Computed values

According to DFT-PBE, the (10-10) surface plane of hexagonal close-packed aluminum (slab thickness = 9.9 Å) has a surface energy σ of 0.8 J m⁻². As measured, Al (Fm-3m) has a mean surface energy of 0.98 J/m² (solid-vapor surface). At the DFT-PBE level, monoclinic RuNiGe2 [P2_1] shows a G_VRH of 64.17 GPa, a VRH Young's modulus of 168.2 GPa, a polycrystalline Poisson's ratio ν (Hill average) of 0.311, a longitudinal acoustic velocity (polycrystalline average) of 5.085 km/s, a vt (polycrystal) of 2.664 km/s and a Debye temperature from elastic constants of 368.0 K. According to DFT (r2SCAN), the (100) surface plane of monoclinic YSc5N6 [C2/m] (slab thickness = 6.9 Å) has an electron affinity χ of 3.3 eV. According to MACE-MPA-0 (machine-learned potential), an oxygen atom occupying a carbon lattice site (OC) in monoclinic dititanium carbide (Ti2C) [C2/m] (1-in-12 replacement) has a ΔE_sub of -3.1 eV. According to TPSS, tetragonal YTh [P4/mmm] has an average volume per atom of 32 Å³ per atom. At the DFT (r2SCAN) level, the (001) surface plane of pyrite-type iridium oxide (slab thickness = 9.7 Å) shows an electronic density of states near the Fermi level (within about 0.2 eV) of 0.736 states/eV per atom. At the DFT (r2SCAN) level, monoclinic TiSnSi2O8 [Pm] (remark: doubtful: it includes the strain energy of another functional's geometry) shows a formation energy per atom of -2.7 eV per atom. At the DFT-PBE level, CoRu [P4/mmm] shows an electronic density of states near the Fermi level (within about 0.2 eV) of 1.388 states/eV per atom, an average band velocity magnitude at EF of 4.042 10⁵ m/s and a spin polarisation near the Fermi level of 13.33 %. At the DFT (r2SCAN) level, rock-salt calcium selenide [Fm-3m] shows a theoretical Eg (direct) of 3.404 eV. Measurements on it find a smallest direct gap of 4.9 eV (NaCl structure, 2 K, at X). According to AM05, a bromine atom occupying a tellurium lattice site (BrTe) (site 2 of 2) in trigonal Cd6SSe3Te2 [P3m1] (1-in-6 replacement) has a theoretical E_LUMO − E_HOMO of 0.000 eV. According to DFT-PBEsol, a zinc atom occupying a gallium lattice site (ZnGa) in hexagonal Ti5Ga3 [P6_3/mcm] (16.7% Zn doping) has an a-axis length of 7.540 angstrom, a lattice parameter c of 5.211 angstrom, a mean dopant–neighbour distance over the 11 closest atoms of 2.761 angstrom and a relative change in mean atomic volume of -0.333 %. At the rev-vdW-DF2 level, orthorhombic Ge2SSe [Pmc2_1] shows an electron effective mass of 0.24 m_e. At the HSE06@PBE level, the (110) surface of SnSiGe2 [I-42d] (8.3 Å film, hydrogen-capped) shows a theoretical Eg (direct) of 1.727 eV. According to DFT (r2SCAN), MgGeCSe [Pmm2] has an electron effective mass of 0.35 m_e. At the hybrid DFT (HSE06) level, tetragonal neodymium cuprate (Nd2CuO4) [I4/mmm] (remark: doubtful) shows a largest local spin magnetic moment μ_spin of 2.821 μB. In experiments on it, the ordered moment is 1.3 μB (for Nd, 0.4 K, neutron diffraction). According to PBE+D3(BJ), a freestanding sheet of Janus SnSSe [P3m1] (4 ML) has a theoretical electronic band gap of 0.5 eV. As measured, SnSSe (alloy, P-3m1) has a band gap of 1.59 eV (nanostructure, diffuse reflectance).